Simulation summary

Within DFT-r2SCAN, W2Mo2Ni [P1, no. 1] (biaxial ε_∥ = +0.75%, (001) plane) is found to have a DOS within ~0.2 eV of E_F of 0.935 states/eV per atom, a strain energy of 1.313 meV atom⁻¹ and an average in-plane normal stress (+ tensile, − compressive) of 2.145 GPa. N-niobium(V) oxide [C2/m, no. 12] was studied in optB88-vdW, where its electron band mass equals 0.67 m_e. As measured, Nb2O5 (α) has an electron mass of 4 m_e (oxygen-deficient, n-type, Seebeck effect). Within DFT (LDA), Ba2CoB2O6 [R-3m, no. 166] (biaxial ε_∥ = +2.4%, (0001) plane) is found to have a magnetic moment of 0.27 μB/atom. Within DFT-PBEsol, ordered Si0.5Ge0.5 [P3m1, no. 156] is found to have a Hill shear modulus of 56.88 GPa, a modulus of elasticity (Hill average) of 138.4 GPa, a C11 of 165.7 GPa, a C12 of 47.14 GPa and a C13 of 31.71 GPa. Li6PO5I [F-43m, no. 216] (biaxial ε_∥ = +1%, (001) plane) was studied in DFT (LDA), where its electron band mass equals 0.53 m_e. Co5PtCu [I4mm, no. 107] (under +2.25% shear between [110] and [001]) was studied in HSE12, where its calculated E_g equals 0.00 eV. TiV3Cr8 [P-4m2] was studied in PET-OMat-S (machine-learned potential), where its Hill shear modulus equals 66.90 GPa, its modulus of elasticity (Hill average) equals 180.9 GPa, its C11 equals 299.2 GPa, its C12 equals 145.5 GPa, its C13 equals 166.8 GPa and its C33 equals 276.6 GPa. SrMgZnSi2 [I-4] was studied in DFT-PBEsol, where its enthalpy of formation equals -0.34 eV per atom. Within mTASK, CaSc2FeS6 [R-3, no. 148] is found to have a DOS within ~0.2 eV of E_F of 0.439 states/eV per atom, a spin polarization around the Fermi energy of 81.15 % and a largest single-site spin moment (m_max) of 3.669 μB. MgGa2SnN4 [Amm2, no. 38] was studied in DFT-HSE06, where its mass density equals 5.577 g/cm^3 and its mean nearest-neighbour distance equals 1.971 Å. Within DFT-r2SCAN, PbMg4Se2Te3 [I-4m2] is found to have an electron band mass of 0.82 m_e. Ni3Cu5 [P4mm, no. 99] (+2% uniaxial deformation along [110]) was studied in DFT-r2SCAN, where its DOS within ~0.2 eV of E_F equals 0.856 states/eV per atom, its strain energy equals 2.339 meV atom⁻¹ and its uniaxial stress (+ tensile, − compressive) equals 3.192 GPa. Within DFT-r2SCAN, Cu4Hg2SiGeS8 [Amm2, no. 38] is found to have a hole conductivity effective mass (directional harmonic mean) of 0.343 m_e. Within DFT-r2SCAN, ordered In0.875Al0.125Sb [Pmm2, no. 25] (-3% uniaxial deformation along [001]) (remark: doubtful: the cells may differ in a second way, such as a distortion that only some of them made, so their differences needn't come from the stated change) is found to have an avg. transverse strain ε_T of 1.648 %. Zn2Sc2S2Se3 [P-3m1] was studied in PET-MAD-S 1.6+D3(BJ) (machine-learned potential), where its enthalpy of formation equals -1.21 eV per atom. Within DFT-r2SCAN, GeSi13 [Cm, no. 8] is found to have a shortest Ge–neighbor distance in the first coordination shell of 2.386 Å and a longest Ge–neighbour distance in the first coordination sphere of 2.397 Å. Sb4S2Se3Te [Pm, no. 6] (lattice fixed to that of In4S2Se3Te) was studied in rev-vdW-DF2, where its calculated lowest direct band-gap energy E_dir equals 0.180 eV. Within MACE-MPA-0 (machine-learned potential), Sr2In6Sn [P-3m1, no. 164] is found to have a bulk elastic modulus of 29 GPa. Within DFT-PBEsol, distorted 1T-niobium ditelluride (biaxial ε_∥ = -0.5%, (100) plane) is found to have a V/N of 24.9 Å³/atom. As measured, unstrained NbTe2 (C2/m) has a volume of 26.20 Å³/atom (diffraction). Within DFT-PBEsol, RhCo3Ni2Ga6 [I4/mmm] (on the lattice of RhCo3Ni2Al6) is found to have a mean nearest-neighbour distance of 2.461 Å and an average distance from the Ga site to its first coordination shell of 2.614 Å. hematite (iron(III) oxide) (under +2.25% shear between [11-20] and [0001]) was studied in DFT-PBEsol, where its magnetic moment equals 0.40 μB/atom. In the lab, unstrained Fe2O3 (α (hematite), R-3c) shows a saturation moment per atom of 0.002 μB (in a saturating field, along perpendicular to [111], weak ferromagnetic moment of canted antiferromagnet). ZrTaSi3C5 [Cm] was studied in SevenNet-l3i5 (machine-learned potential), where its enthalpy of formation equals -0.08 eV per atom. TaNbBi2P2 [Pm, no. 6] was studied in DFT-PBEsol, where its lowest zone-center optical phonon frequency (negative if imaginary) equals 46.89 1/cm. Within DFT-PBEsol, Ti3VFe4 [P4/mmm, no. 123] is found to have a V/N of 12.2 Å³/atom.